First-principles data

According to MVS, zircon-type LuPO4 (space group I41/amd) has a calculated bandgap of 7.30 eV. Measurements on it find an optical gap of 8.6 eV (host exciton creation energy). At the DD-r2SCANH+SOC level, Ga₂Te₅ (space group No. 87) ([001] axis strained uniaxially by -1.2%) shows a calculated bandgap of 1.58 eV. Measurements on Ga2Te5 (I4/m) find a smallest direct gap of 1.36 eV (film, optical absorption corrected for scattering). At the DD-r2SCANH level, Fr₂K₂OBr₂ (space group No. 139) shows a calculated bandgap of 3.78 eV. At the DFT-HSE06 level, RbLi₂As (space group No. 166) shows a calculated bandgap of 1.02 eV. At the N12 level, Ti₃Mo₃IrCu (space group No. 146) shows a calculated bandgap of 0.00 eV. At the LMBJ level, Li₃TaO₄ (space group No. 12) ((001)-plane biaxial strain: -1%) shows a calculated bandgap of 4.09 eV. As measured, unstrained Li3TaO4 (alloy, Fm-3m) has a band gap of 4.65 eV. According to r2SCAN+rVV10, Ti₃ReNi₂ (space group No. 123) ([100] axis strained uniaxially by -3%) has a calculated bandgap of 0.00 eV. According to DFT-HSE06, InNbO₄ (space group No. 216) has a calculated bandgap of 6.00 eV. According to r2SCAN0, Al₂S₂Te (space group No. 109) has a calculated bandgap of 4.52 eV. At the DFT-HSE06 level, VNi₂Sn (space group No. 225) (in the unit cell of NbNi₂Sn) shows a calculated bandgap of 0.00 eV. At the DFT-HSE06 level, GdCuO₂ (space group No. 194) ((0001)-plane biaxial strain: -3%) shows a calculated bandgap of 3.88 eV. At the DFT-HSE06 level, Zn2SiO4 (space group I-42d) (at 3 GPa) shows a calculated bandgap of 4.85 eV. In the lab, Zn2SiO4 (willemite, R-3) at ambient pressure shows a band gap of 5.4 eV. According to r2SCAN+rVV10, Cr₄Zn (space group No. 87) has a calculated bandgap of 0.00 eV. According to DFT-HSE06, BaMg2ZnGa (space group I4mm) has a calculated bandgap of 0.00 eV. At the DFT-PBEsol level, ordered ZnS₀.₂₅Se₀.₂₅Te₀.₅ (space group No. 8) shows a calculated bandgap of 0.40 eV. According to DFT-HSE06, Ti₂Ir₂BiSb (space group No. 115) (in the unit cell of Hf₂Ir₂BiSb) has a calculated bandgap of 1.46 eV.